crystal, space group, case, experimental value, method, calculated band gap [eV]
Sc₂GeO₅, C2/c, -, -, hybrid DFT (HSE06), 6.1
MgHgZn₂S₄, I4̄2m, -, -, r2SCANh, 2.7
GaAl₂P₃, Cc, -, -, DD-RSH-CAM with spin-orbit coupling, 2.4
Mg6SiO8, Fm-3m, start: r²SCAN, -, GW (G₀W₀@r2SCAN), 8.4
NaPt₅Be₄, Pmmm, -, -, DFT (r2SCAN), 0.0
BiSbTeSe₂, R3m, -, "BiSbTeSe2 (tetradymite solid solution, R-3m): band gap = 0.3 eV (77 K, scanning tunneling spectroscopy)", hybrid DFT (HSE06), 0.9
cubic perovskite PbHfO₃, -, -, "PbHfO3 (perovskite, Pbam): band gap = 3.4 eV (optical measurement)", G0W0 with spin-orbit coupling, 3.3
Ba₃P₄, Fdd2, -, -, hybrid DFT (HSE06), 1.1